AgBiO2 (space group Pmc2_1, No. 26) | PBE+D3 | mean atomic volume 16.2 Å3/atom
O1-NiO2 (space group P-3m1) | r²SCAN+rVV10 | mean atomic volume 9.6 Å3/atom
wurtzite MgTe, ε_biax = +1.6% in the (11-20) plane | PET-MAD-S 1.6 (machine-learned potential) | mean atomic volume 34.4 Å3/atom; vs expt.: unstrained MgTe (P63mc): volume = 32.42 Å³/atom (diffraction)
InSn5 (space group F222, No. 22), ε_biax = +2% in the (001) plane | PBE | mean atomic volume 29.0 Å3/atom